First-principles data

* Y$_5$Pd$_2$Bi (space group I4/mcm): r2SCAN meta-GGA volume 26.3 Å³/atom
* HgZn$_4$Te$_5$ (space group I$\bar{4}$): HSE06 hybrid DFT volume 30.2 Å³/atom
* CaCO$_3$ (space group Pna2$_1$): r2SCAN meta-GGA volume 12.0 Å³/atom; vs experiment: CaCO3 (R-3c): volume 12.29 Å³/atom (298 K, diffraction)
* Ta2MnCo3Ir2 (space group Fmmm): r2SCAN meta-GGA volume 13.4 Å³/atom